Computed values

| Formula | Space group | System | Theory | Volume [Å³/atom] | experiment |
|---|---|---|---|---|---|
| PtS (platinum(II) sulfide) | P42/mmc | under biaxial strain of +0.75% in the (001) plane | r2SCAN | 19 | unstrained PtS (P42/mmc): volume 18.36 Å³/atom (diffraction) |
| CHf2Si | Pmmn | - | r2SCAN | 16 | - |
| AsGa3P2 | P3m1 | - | PBE | 22 | - |
| CdCuO4Zn2 | P3m1 | - | PET-OMat-S (machine-learned potential) | 13 | - |
| Cu2GaInO4 | P-3m1 | uniaxial [0001] strain of +0.5% | MACE-MPA-0+D3(BJ) (machine-learned potential) | 13 | - |
| GeSc2Se2Te2 | I-4m2 | - | PBE | 27 | - |
| PbSi11 | P3m1 | - | PBEsol | 21 | - |
| fluorite-type PtSn2 | - | - | LDA | 22 | volume 22.25 Å³/atom (diffraction) |
| SSeSn2 | R-3m | - | PBE | 26 | - |
| As3Ga2In3P2 | R3m | under biaxial strain of +1% in the (0001) plane | WC | 26 | - |
| CsCl-type AuMg | - | - | AM05 | 17 | volume 17.48 Å³/atom (diffraction) |
| HfTiSi4 | P2/c | - | PBE | 15 | - |
| Pb2ZrTiO6 (PZT 50/50) | I4/m | - | PBEsol | 13 | - |
| Ga3InS4 | P3m1 | - | r2SCAN+D3(BJ) | 23 | - |
| Ag2HgGe | F-43m | - | revTPSS | 19 | - |
| AlAsIn2P2 | P3m1 | - | PET-MAD-S 1.6 (machine-learned potential) | 25 | - |
| Al3As4In | Cm | uniaxial [001] strain of -2% | SevenNet-l3i5+D3(BJ) (machine-learned potential) | 24 | - |
| Ga2NI | P3m1 | - | rVV10 | 22 | - |
| AlLa2O6Ru | Fm-3m | - | PBEsol+U | 11 | - |
| MoO12W3 | Pmm2 | - | PBE | 14 | - |
| fluorite-type ScH2 | Fm-3m | - | r2SCAN | 9 | volume 9.12 Å³/atom (diffraction) |
| Si2Sn | I-4m2 | under biaxial strain of -1.6% in the (110) plane | LDA | 23 | - |
| WTaTe4 | P-6m2 | +3% biaxial strain in the (0001) plane | rev-vdW-DF2 | 27 | - |
| Bi3S3SbTe3 | R3m | - | PBE+D3(BJ) | 29 | - |
| CdSSeZn | P3m1 | - | PBEsol | 24 | - |
| beta-silicon nitride | - | - | SevenNet-0+D3(BJ) (machine-learned potential) | 10 | volume 10.39 Å³/atom (150 K, diffraction) |
| LiGaO2 (lithium gallate) | Pna21 | uniaxial [010] strain of -1% | PBEsol | 11 | unstrained LiGaO2 (Pna21): volume 10.75 Å³/atom (diffraction) |
| Al3CoNi | R3m | under biaxial strain of -2% in the (0001) plane | EAM (force field) | 13 | - |
| GaInN2 | R3m | - | PBEsol | 13 | - |
| BeHgS2 | P3m1 | - | LDA | 18 | - |
| BaO6PbTi2 | Amm2 | - | SevenNet-0 (machine-learned potential) | 13 | - |
| BSb (boron antimonide) | P-6m2 | - | LDA | 22 | - |